Boltzmann equation in r²SCAN gives Cu2HgTiS4 (P-42m, no. 111) (temperature: 300) a direction-averaged lattice contribution to the thermal conductivity at room temperature from Boltzmann transport theory at the r2SCAN level of 1.11 W/mK, a κ_lat along the lowest-conductivity axis (T = 300 K, r²SCAN) of 0.98 W/mK, a r2SCAN anisotropy ratio (max/min) of the lattice thermal conductivity κL at room temperature of 1.2, a mode-averaged phonon linewidth normalized by frequency at room temperature with the r2SCAN meta-GGA of 5.0 % and a r2SCAN BTE coherent share of κ_lat at room temperature of 8.05 %.
Boltzmann equation in r²SCAN predicts that BaLa2ZnO5 (I4/mcm) (temperature: 300) has a direction-averaged lattice contribution to the thermal conductivity at room temperature from Boltzmann transport theory at the r2SCAN level of 2.57 W/mK, a smallest eigenvalue of the κL tensor at room temperature (r2SCAN-BTE) of 2.44 W/mK, an anisotropy factor κ_lat(max)/κ_lat(min) at room temperature from the BTE with the r2SCAN meta-GGA of 1.16, a mode-averaged phonon linewidth normalized by frequency at room temperature with the r2SCAN meta-GGA of 3.5 % and a r2SCAN BTE coherent share of κ_lat at room temperature of 18.17 %.
Boltzmann equation in r²SCAN gives Pb4Sn2TaSbO13 (P21, no. 4) (temperature: 300) a direction-averaged lattice contribution to the thermal conductivity at room temperature from Boltzmann transport theory at the r2SCAN level of 0.97 W/mK, a smallest eigenvalue of the κL tensor at room temperature (r2SCAN-BTE) of 0.88 W/mK, an anisotropy factor κ_lat(max)/κ_lat(min) at room temperature from the BTE with the r2SCAN meta-GGA of 1.16, a mode-averaged phonon linewidth normalized by frequency at room temperature with the r2SCAN meta-GGA of 6.5 % and a r2SCAN coherence fraction κC/(κP + κC) at room temperature of 67 %.
Boltzmann equation in r²SCAN gives MgNiO2 (R-3m, no. 166) (temperature: 300) (remark: without scattering by spins) a direction-averaged lattice contribution to the thermal conductivity at room temperature from Boltzmann transport theory at the r2SCAN level of 23.57 W/mK, a smallest eigenvalue of the κL tensor at room temperature (r2SCAN-BTE) of 20.79 W/mK and an anisotropy factor κ_lat(max)/κ_lat(min) at room temperature from the BTE with the r2SCAN meta-GGA of 1.20.
Boltzmann equation in r²SCAN+D4 predicts that Lu2GeI2 (R-3m, no. 166) (temperature: 300) has a direction-averaged lattice contribution to the thermal conductivity at room temperature from Boltzmann transport theory at the r2SCAN level of 4.85 W/mK, a smallest eigenvalue of the κL tensor at room temperature (r2SCAN-BTE) of 0.59 W/mK, an anisotropy factor κ_lat(max)/κ_lat(min) at room temperature from the BTE with the r2SCAN meta-GGA of 11.88, a mean relative phonon linewidth at room temperature (BTE, r2SCAN) of 0.77 % and a r2SCAN BTE coherent share of κ_lat at room temperature of 0.84 %.
Boltzmann equation in r²SCAN gives Ta5Nb3O12 (R-3) (temperature: 300, grain: 50) a direction-averaged lattice contribution to the thermal conductivity at room temperature from Boltzmann transport theory at the r2SCAN level of 11.04 W/mK, a smallest eigenvalue of the κL tensor at room temperature (r2SCAN-BTE) of 10.87 W/mK, an anisotropy factor κ_lat(max)/κ_lat(min) at room temperature from the BTE with the r2SCAN meta-GGA of 1.02, a mean relative phonon linewidth at room temperature (BTE, r2SCAN) of 0.78 %, a r2SCAN BTE coherent share of κ_lat at room temperature of 2.70 % and an isotropically averaged lattice contribution to the thermal conductivity for a crystallite size of 50 nm at room temperature (DFT, r2SCAN) of 3.4 W/mK.
Boltzmann equation in r²SCAN+rVV10 gives Al5Sb3Te3 (Pmm2, no. 25) (temperature: 300) a direction-averaged lattice contribution to the thermal conductivity at room temperature from Boltzmann transport theory at the r2SCAN level of 8.48 W/mK, a κ_lat along the lowest-conductivity axis (T = 300 K, r2SCAN+rVV10) of 5.58 W/mK, a r2SCAN+rVV10 anisotropy ratio (max/min) of the lattice thermal conductivity at room temperature of 2.3, a mean relative phonon linewidth at room temperature (dispersion-corrected r2SCAN) of 0.5 % and a r2SCAN BTE coherent share of κ_lat at room temperature of 0.94 %.
Boltzmann equation in r²SCAN gives FeAlN2 (P-4m2, no. 115) (temperature: 300) (remark: without scattering by spins) a direction-averaged lattice contribution to the thermal conductivity at room temperature from Boltzmann transport theory at the r2SCAN level of 136.59 W/mK, a smallest eigenvalue of the κL tensor at room temperature (r2SCAN-BTE) of 131.96 W/mK and an anisotropy factor κ_lat(max)/κ_lat(min) at room temperature from the BTE with the r2SCAN meta-GGA of 1.05.
Boltzmann equation in r²SCAN gives BN (P63mc, no. 186) (temperature: 300, grain: 20) a direction-averaged lattice contribution to the thermal conductivity at room temperature from Boltzmann transport theory at the r2SCAN level of 72.56 W/mK, a smallest eigenvalue of the κL tensor at room temperature (r2SCAN-BTE) of 41.98 W/mK, an anisotropy factor κ_lat(max)/κ_lat(min) at room temperature from the BTE with the r2SCAN meta-GGA of 3.19, a mean relative phonon linewidth at room temperature (BTE, r2SCAN) of 0.37 %, a r2SCAN BTE coherent share of κ_lat at room temperature of 0.36 % and an isotropically averaged lattice contribution to the thermal conductivity for a crystallite size of 20 nm at room temperature (DFT, r2SCAN) of 11.0 W/mK. In the lab, BN (cubic, F-43m) shows a thermal conductivity of 760 W/(m K) (300 K).
Boltzmann equation in r²SCAN gives ordered IrHg0.5Zn0.5In2 (P42/m, no. 84) (temperature: 300) a direction-averaged lattice contribution to the thermal conductivity at room temperature from Boltzmann transport theory at the r2SCAN level of 2.08 W/mK, a smallest eigenvalue of the κL tensor at room temperature (r2SCAN-BTE) of 1.92 W/mK, an anisotropy factor κ_lat(max)/κ_lat(min) at room temperature from the BTE with the r2SCAN meta-GGA of 1.12, a mean relative phonon linewidth at room temperature (BTE, r2SCAN) of 1.65 % and a r2SCAN BTE coherent share of κ_lat at room temperature of 8.40 %.
Boltzmann equation in r²SCAN predicts that Be2SiO4 (R-3, no. 148) (temperature: 300, grain: 1000) has a direction-averaged lattice contribution to the thermal conductivity at room temperature from Boltzmann transport theory at the r2SCAN level of 60.85 W/mK, a smallest eigenvalue of the κL tensor at room temperature (r2SCAN-BTE) of 50.90 W/mK, an anisotropy factor κ_lat(max)/κ_lat(min) at room temperature from the BTE with the r2SCAN meta-GGA of 1.59, a mean relative phonon linewidth at room temperature (BTE, r2SCAN) of 0.31 %, a r2SCAN BTE coherent share of κ_lat at room temperature of 1.44 % and a κl,avg at room temperature and grain size d = 1000 nm from r²SCAN Boltzmann transport calculations of 47.79 W/mK.
Boltzmann equation in r²SCAN+rVV10 predicts that ordered Mg0.5Cd0.5Sb2 (F222, no. 22) (temperature: 300) has a direction-averaged lattice contribution to the thermal conductivity at room temperature from Boltzmann transport theory at the r2SCAN level of 2.38 W/mK, a smallest eigenvalue of the κL tensor at room temperature (r2SCAN-BTE) of 1.68 W/mK, an anisotropy factor κ_lat(max)/κ_lat(min) at room temperature from the BTE with the r2SCAN meta-GGA of 1.74, a mean relative phonon linewidth at room temperature (BTE, r2SCAN) of 1.54 % and a r2SCAN BTE coherent share of κ_lat at room temperature of 2.27 %.
Boltzmann equation in r²SCAN+rVV10 gives PbSnS2 (P21/m, no. 11) (temperature: 300) a direction-averaged lattice contribution to the thermal conductivity at room temperature from Boltzmann transport theory at the r2SCAN level of 1.27 W/mK, a smallest eigenvalue of the κL tensor at room temperature (r2SCAN-BTE) of 0.80 W/mK, an anisotropy factor κ_lat(max)/κ_lat(min) at room temperature from the BTE with the r2SCAN meta-GGA of 2.47, a mean relative phonon linewidth at room temperature (BTE, r2SCAN) of 3.52 % and a r2SCAN BTE coherent share of κ_lat at room temperature of 15.33 %. Experiment gives PbSnS2 (alloy, Pnma) a thermal conductivity of 0.4 W/(m K) (95% dense, 295 K, laser flash).
Boltzmann equation in r²SCAN predicts that LaMnBiO (P4/nmm, no. 129) (temperature: 300) (remark: without scattering by spins) has a direction-averaged lattice contribution to the thermal conductivity at room temperature from Boltzmann transport theory at the r2SCAN level of 4.47 W/mK, a κ_lat along the lowest-conductivity axis (T = 300 K, r²SCAN) of 2.84 W/mK and a r2SCAN anisotropy ratio (max/min) of the lattice thermal conductivity κL at room temperature of 1.9.
Boltzmann equation in r²SCAN predicts that Ba3V2Se8 (I-43d, no. 220) (temperature: 300) has a direction-averaged lattice contribution to the thermal conductivity at room temperature from Boltzmann transport theory at the r2SCAN level of 0.36 W/mK, a smallest eigenvalue of the κL tensor at room temperature (r2SCAN-BTE) of 0.36 W/mK, an anisotropy factor κ_lat(max)/κ_lat(min) at room temperature from the BTE with the r2SCAN meta-GGA of 1.00, a mode-averaged phonon linewidth normalized by frequency at room temperature with the r2SCAN meta-GGA of 3.9 % and a r2SCAN coherence fraction κC/(κP + κC) at room temperature of 52 %.
Boltzmann equation in r²SCAN gives AgBeAuSiTe4 (I-4, no. 82) (temperature: 300) a direction-averaged lattice contribution to the thermal conductivity at room temperature from Boltzmann transport theory at the r2SCAN level of 0.53 W/mK, a smallest eigenvalue of the κL tensor at room temperature (r2SCAN-BTE) of 0.40 W/mK, an anisotropy factor κ_lat(max)/κ_lat(min) at room temperature from the BTE with the r2SCAN meta-GGA of 1.50, a mean relative phonon linewidth at room temperature (BTE, r2SCAN) of 6.55 % and a r2SCAN BTE coherent share of κ_lat at room temperature of 21.54 %.
Boltzmann equation in r²SCAN+rVV10 gives MgGe3Te4 (R3m, no. 160) (temperature: 300) a direction-averaged lattice contribution to the thermal conductivity at room temperature from Boltzmann transport theory at the r2SCAN level of 2.60 W/mK, a smallest eigenvalue of the κL tensor at room temperature (r2SCAN-BTE) of 2.30 W/mK, an anisotropy factor κ_lat(max)/κ_lat(min) at room temperature from the BTE with the r2SCAN meta-GGA of 1.20, a mean relative phonon linewidth at room temperature (BTE, r2SCAN) of 2.41 % and a r2SCAN BTE coherent share of κ_lat at room temperature of 6.62 %.
Boltzmann equation in r²SCAN predicts that orthorhombic ZnGeN2 (Pna21) (temperature: 300) has a direction-averaged lattice contribution to the thermal conductivity at room temperature from Boltzmann transport theory at the r2SCAN level of 63.87 W/mK, a κ_lat along the lowest-conductivity axis (T = 300 K, r²SCAN) of 61.7 W/mK, an anisotropy factor κ_lat(max)/κ_lat(min) at room temperature from the BTE with the r2SCAN meta-GGA of 1.08, a mean relative phonon linewidth at room temperature (BTE, r2SCAN) of 0.72 % and a r2SCAN BTE coherent share of κ_lat at room temperature of 0.32 %.
Boltzmann equation in r²SCAN+rVV10 predicts that RbSr10SnSb9 (Iba2, no. 45) (temperature: 300) has a direction-averaged lattice contribution to the thermal conductivity at room temperature from Boltzmann transport theory at the r2SCAN level of 0.41 W/mK, a smallest eigenvalue of the κL tensor at room temperature (r2SCAN-BTE) of 0.39 W/mK, an anisotropy factor κ_lat(max)/κ_lat(min) at room temperature from the BTE with the r2SCAN meta-GGA of 1.08, a mean relative phonon linewidth at room temperature (dispersion-corrected r2SCAN) of 3.5 % and a relative coherence contribution to the lattice thermal conductivity at room temperature (dispersion-corrected r2SCAN) of 54 %.
Boltzmann equation in r²SCAN+rVV10 gives BaCaSi (F-43m) (temperature: 300) a direction-averaged lattice contribution to the thermal conductivity at room temperature from Boltzmann transport theory at the r2SCAN level of 3.78 W/mK, a smallest eigenvalue of the κL tensor at room temperature (r2SCAN-BTE) of 3.78 W/mK, an anisotropy factor κ_lat(max)/κ_lat(min) at room temperature from the BTE with the r2SCAN meta-GGA of 1.00, a mean relative phonon linewidth at room temperature (dispersion-corrected r2SCAN) of 4.7 % and a r2SCAN BTE coherent share of κ_lat at room temperature of 3.23 %.
Boltzmann equation in r²SCAN gives Li2CuVSe4 (P-42m) (temperature: 300) a direction-averaged lattice contribution to the thermal conductivity at room temperature from Boltzmann transport theory at the r2SCAN level of 3.78 W/mK, a κ_lat along the lowest-conductivity axis (T = 300 K, r²SCAN) of 2.11 W/mK, a r2SCAN anisotropy ratio (max/min) of the lattice thermal conductivity κL at room temperature of 3.4, a mode-averaged phonon linewidth normalized by frequency at room temperature with the r2SCAN meta-GGA of 2.5 % and a r2SCAN BTE coherent share of κ_lat at room temperature of 2.21 %.
Boltzmann equation in r²SCAN+rVV10 predicts that Se5S (C2, no. 5) (temperature: 300) has a direction-averaged lattice contribution to the thermal conductivity at room temperature from Boltzmann transport theory at the r2SCAN level of 1.49 W/mK, a smallest eigenvalue of the κL tensor at room temperature (r2SCAN-BTE) of 0.70 W/mK, an anisotropy factor κ_lat(max)/κ_lat(min) at room temperature from the BTE with the r2SCAN meta-GGA of 4.25, a mean relative phonon linewidth at room temperature (BTE, r2SCAN) of 3.00 % and a r2SCAN BTE coherent share of κ_lat at room temperature of 7.00 %.
Boltzmann equation in r²SCAN predicts that CaB2O4 (Pbcn) (temperature: 300) has a direction-averaged lattice contribution to the thermal conductivity at room temperature from Boltzmann transport theory at the r2SCAN level of 4.26 W/mK, a κ_lat along the lowest-conductivity axis (T = 300 K, r²SCAN) of 2.06 W/mK, a r2SCAN anisotropy ratio (max/min) of the lattice thermal conductivity κL at room temperature of 4, a mode-averaged phonon linewidth normalized by frequency at room temperature with the r2SCAN meta-GGA of 4.0 % and a r2SCAN BTE coherent share of κ_lat at room temperature of 11.14 %.
Boltzmann equation in r²SCAN gives Tl2Ca2Pb2Mg3Ge4Se16 (I-42d, no. 122) (temperature: 300) a direction-averaged lattice contribution to the thermal conductivity at room temperature from Boltzmann transport theory at the r2SCAN level of 0.32 W/mK, a smallest eigenvalue of the κL tensor at room temperature (r2SCAN-BTE) of 0.31 W/mK, an anisotropy factor κ_lat(max)/κ_lat(min) at room temperature from the BTE with the r2SCAN meta-GGA of 1.05, a mode-averaged phonon linewidth normalized by frequency at room temperature with the r2SCAN meta-GGA of 6.0 % and a r2SCAN coherence fraction κC/(κP + κC) at room temperature of 67 %.
Boltzmann equation in r²SCAN+rVV10 gives PdBr2 (Pnnm, no. 58) (temperature: 300) (remark: relaxed again to a volume 8% smaller than its try's) a direction-averaged lattice contribution to the thermal conductivity at room temperature from Boltzmann transport theory at the r2SCAN level of 2.64 W/mK, a smallest eigenvalue of the κL tensor at room temperature (r2SCAN-BTE) of 0.47 W/mK, an anisotropy factor κ_lat(max)/κ_lat(min) at room temperature from the BTE with the r2SCAN meta-GGA of 14.64, a mean relative phonon linewidth at room temperature (BTE, r2SCAN) of 3.13 % and a r2SCAN BTE coherent share of κ_lat at room temperature of 2.73 %.
Boltzmann equation in r²SCAN+rVV10 gives Rb7NbBi2Sb2 (P21, no. 4) (temperature: 300) a direction-averaged lattice contribution to the thermal conductivity at room temperature from Boltzmann transport theory at the r2SCAN level of 0.28 W/mK, a smallest eigenvalue of the κL tensor at room temperature (r2SCAN-BTE) of 0.27 W/mK, an anisotropy factor κ_lat(max)/κ_lat(min) at room temperature from the BTE with the r2SCAN meta-GGA of 1.09, a mean relative phonon linewidth at room temperature (dispersion-corrected r2SCAN) of 4.0 % and a relative coherence contribution to the lattice thermal conductivity at room temperature (dispersion-corrected r2SCAN) of 37 %.
Boltzmann equation in r²SCAN gives Mg6Si4C4O7 (P-3m1, no. 164) (temperature: 300, grain: 20) a direction-averaged lattice contribution to the thermal conductivity at room temperature from Boltzmann transport theory at the r2SCAN level of 30.13 W/mK, a smallest eigenvalue of the κL tensor at room temperature (r2SCAN-BTE) of 18.23 W/mK, an anisotropy factor κ_lat(max)/κ_lat(min) at room temperature from the BTE with the r2SCAN meta-GGA of 1.98, a mean relative phonon linewidth at room temperature (BTE, r2SCAN) of 0.70 %, a r2SCAN BTE coherent share of κ_lat at room temperature of 3.00 % and an isotropically averaged lattice contribution to the thermal conductivity for a crystallite size of 20 nm at room temperature (DFT, r2SCAN) of 13.3 W/mK.
Boltzmann equation in r²SCAN gives ZrW2N4 (Pbcn, no. 60) (temperature: 300) a direction-averaged lattice contribution to the thermal conductivity at room temperature from Boltzmann transport theory at the r2SCAN level of 24.90 W/mK, a smallest eigenvalue of the κL tensor at room temperature (r2SCAN-BTE) of 9.67 W/mK, an anisotropy factor κ_lat(max)/κ_lat(min) at room temperature from the BTE with the r2SCAN meta-GGA of 3.66, a mean relative phonon linewidth at room temperature (BTE, r2SCAN) of 0.30 % and a r2SCAN BTE coherent share of κ_lat at room temperature of 0.78 %.
Boltzmann equation in r²SCAN gives Ba3Ru2O10 (P3, no. 143) (temperature: 300) (remark: without scattering by spins) a direction-averaged lattice contribution to the thermal conductivity at room temperature from Boltzmann transport theory at the r2SCAN level of 0.45 W/mK, a smallest eigenvalue of the κL tensor at room temperature (r2SCAN-BTE) of 0.43 W/mK and an anisotropy factor κ_lat(max)/κ_lat(min) at room temperature from the BTE with the r2SCAN meta-GGA of 1.11.
Boltzmann equation in r²SCAN predicts that AlAsO4 (I41md, no. 109) (temperature: 300, grain: 20) has a direction-averaged lattice contribution to the thermal conductivity at room temperature from Boltzmann transport theory at the r2SCAN level of 27.96 W/mK, a smallest eigenvalue of the κL tensor at room temperature (r2SCAN-BTE) of 26.33 W/mK, an anisotropy factor κ_lat(max)/κ_lat(min) at room temperature from the BTE with the r2SCAN meta-GGA of 1.19, a mean relative phonon linewidth at room temperature (BTE, r2SCAN) of 0.84 %, a r2SCAN BTE coherent share of κ_lat at room temperature of 1.75 % and an isotropically averaged lattice contribution to the thermal conductivity for a crystallite size of 20 nm at room temperature (DFT, r2SCAN) of 8.1 W/mK.
Boltzmann equation in r²SCAN predicts that TiGeO4 (Cmmm, no. 65) (temperature: 300) has a direction-averaged lattice contribution to the thermal conductivity at room temperature from Boltzmann transport theory at the r2SCAN level of 19.06 W/mK, a κ_lat along the lowest-conductivity axis (T = 300 K, r²SCAN) of 12.7 W/mK, an anisotropy factor κ_lat(max)/κ_lat(min) at room temperature from the BTE with the r2SCAN meta-GGA of 2.23, a mean relative phonon linewidth at room temperature (BTE, r2SCAN) of 2.40 % and a r2SCAN BTE coherent share of κ_lat at room temperature of 3.00 %.
Boltzmann equation in r²SCAN gives MgBeO2 (I-42d, no. 122) (temperature: 300) a direction-averaged lattice contribution to the thermal conductivity at room temperature from Boltzmann transport theory at the r2SCAN level of 33.05 W/mK, a κ_lat along the lowest-conductivity axis (T = 300 K, r²SCAN) of 30.0 W/mK, an anisotropy factor κ_lat(max)/κ_lat(min) at room temperature from the BTE with the r2SCAN meta-GGA of 1.15, a mean relative phonon linewidth at room temperature (BTE, r2SCAN) of 0.59 % and a r2SCAN BTE coherent share of κ_lat at room temperature of 1.39 %.